HSE06 run on CdHgZnTe3 (P3m1), neutral Te vacancy (site 6 of 6), 36-atom cell finished: calculated width of the largest electronic gap close to E_F = 0.889 eV, calculated energy of the lowest unoccupied state relative to the highest occupied state = 0.889 eV
HSE06+D3(BJ) run on SbTeBr (P3m1, No. 156), arsenic-for-tellurium substitution, 1 out of 9 finished: calculated width of the largest electronic gap close to E_F = 1.133 eV, calculated energy of the lowest unoccupied state relative to the highest occupied state = 0.000 eV
r2SCAN run on Cd2GeSiP4 (I-4, No. 82) finished: calculated width of the largest electronic gap close to E_F = 1.619 eV, calculated energy of the lowest unoccupied state relative to the highest occupied state = 1.619 eV
r2SCAN run on In4AlP4Sb (I-4m2) finished: calculated width of the largest electronic gap close to E_F = 0.700 eV, calculated energy of the lowest unoccupied state relative to the highest occupied state = 0.700 eV
HSE06 run on AlGa6YN8 (P-42m, No. 111) finished: calculated width of the largest electronic gap close to E_F = 3.088 eV, calculated energy of the lowest unoccupied state relative to the highest occupied state = 3.088 eV
r2SCAN run on open-framework Si (Si24), bismuth on a lattice site (site 1 of 3), 1 out of 60 finished: calculated width of the largest electronic gap close to E_F = 0.450 eV, calculated energy of the lowest unoccupied state relative to the highest occupied state = 0.000 eV; vs lab value: undoped Si (open-framework Si24, Cmcm): band gap 1.3 eV (quasidirect)
PBE0+SOC run on ordered RuAs1.5P0.5 (Pm, No. 6), bismuth-for-phosphorus substitution, 1 out of 4 finished: calculated width of the largest electronic gap close to E_F = 1.466 eV, calculated energy of the lowest unoccupied state relative to the highest occupied state = 1.466 eV
HSE06 run on Ba3SiO (Pnma, No. 62), neutral copper interstitial defect, periodic cell with 40 atoms finished: calculated width of the largest electronic gap close to E_F = 0.429 eV, net spin magnetisation per cell = 1 μB, maximum local spin moment = 0.021 μB; vs lab value: undoped Ba3SiO (orthorhombic inverse perovskite, Pnma): band gap 0.62 eV (ceramic, 300 K, diffuse reflectance)
PBEsol run on TiZrHf2O8 (C2/m, No. 12), neutral hafnium vacancy, periodic cell with 36 atoms finished: calculated width of the largest electronic gap close to E_F = 2.302 eV, calculated energy of the lowest unoccupied state relative to the highest occupied state = 0.000 eV
LDA run on rhombohedral Bi2Se3, carbon-for-selenium substitution (3-fold site), doped with 8.33% carbon (remark: doubtful: the moment doesn't fit the electron count, so bands are partly filled on this k-mesh) finished: calculated width of the largest electronic gap close to E_F = 0.238 eV, calculated energy of the lowest unoccupied state relative to the highest occupied state = 0.000 eV; vs lab value: undoped Bi2Se3 (trigonal layered, R-3m): band gap 0.2 eV (optical measurement)
HSEsol run on tetragonal SrTiO3 (I4/mcm), Mn substituting for Ti, 1 in 8 finished: calculated width of the largest electronic gap close to E_F = 2.713 eV, calculated energy of the lowest unoccupied state relative to the highest occupied state = 2.713 eV, net spin magnetisation per cell = 3 μB, maximum local spin moment = 2.876 μB; vs lab value: undoped SrTiO3 (perovskite, I4/mcm): band gap 3.26 eV (single crystal, 3 K, optical absorption)
GW (G0W0 from r²SCAN) run on ZnCaO2 (P3_121, No. 152), silver-for-zinc substitution, 1 out of 9 finished: calculated width of the largest electronic gap close to E_F = 1.799 eV, calculated energy of the lowest unoccupied state relative to the highest occupied state = 1.571 eV
GW (G0W0 from r²SCAN) run on rock-salt PbSe (Fm-3m) finished: calculated width of the largest electronic gap close to E_F = 0.727 eV, calculated energy of the lowest unoccupied state relative to the highest occupied state = 0.727 eV; vs lab value: band gap 0.27 eV (approximate)
WC run on SiO2 (P212121) finished: calculated width of the largest electronic gap close to E_F = 5.777 eV, calculated energy of the lowest unoccupied state relative to the highest occupied state = 5.777 eV; vs lab value: SiO2 (phase not stated): band gap 9.0 eV (300 K)
AM05 run on AlInPAs (R3m, No. 160) finished: calculated width of the largest electronic gap close to E_F = 0.753 eV, calculated energy of the lowest unoccupied state relative to the highest occupied state = 0.753 eV
r²SCAN+SOC run on ordered Hg0.25Zn0.75S (P-43m, No. 215) finished: calculated width of the largest electronic gap close to E_F = 1.734 eV, calculated energy of the lowest unoccupied state relative to the highest occupied state = 1.734 eV